Simulation summary

NiAs-type ScTe, +1.5% axial strain in the [11-20] direction by PET-MAD-S 1.6 (machine-learned potential) => lowest optical phonon at the zone centre (negative if imaginary) 117.3 cm⁻¹
AgAuSrSnCl6 (R3) by AM05 (remark: doubtful: it includes the strain energy of another functional's geometry) => energy of formation -1.04 eV per atom
Ta2Ru2CN (Pm) by DFT (PBEsol) => volume 12.2 Å³ per atom
VNbWC3 (I4mm), +1% axial strain in the [100] direction by HSE06 hybrid DFT => volume 10.2 Å³ per atom
HfSi (Cmcm) by DFT (PBEsol) (remark: without LO-TO splitting) => top optical phonon 419 cm⁻¹
L12 CoPd3 by HSEsol => density of states within about 0.2 eV of the Fermi level 0.555 states/eV per atom, spin polarisation near the Fermi level -68.16 %, largest spin moment on one atom 2.564 μB [measured: CoPd3 (alloy, Fm-3m): ordered moment 2 μB (for Co, neutron diffuse scattering)]
SrMg2Bi2 (I4/mmm), -2% (001) biaxial strain by HSE06 hybrid DFT => volume 30.1 Å³ per atom
CdSn2Se3 (P-3m1) by SCAN+rVV10 => energy of formation -0.43 eV per atom
CaZnHg4Se4Te2 (Cm), at a pressure of 4 GPa by DFT (PBEsol) (remark: without LO-TO splitting) => top optical phonon 250 cm⁻¹
Cs3Au2I (Immm), -3% uniaxial strain along [001], other dimensions held by DFT (PBEsol) (remark: without LO-TO splitting) => top optical phonon 85 cm⁻¹
KBrCl2 (R-3m), lattice fixed to that of RbBrCl2 by DFT (PBEsol) => mean distance to the nearest neighbour 2.645 Å, mean distance from the K site to its 8 nearest neighbours 3.452 Å
Ba2ZrSnO6 (Fm-3m) by optB86b-vdW => volume 14.5 Å³ per atom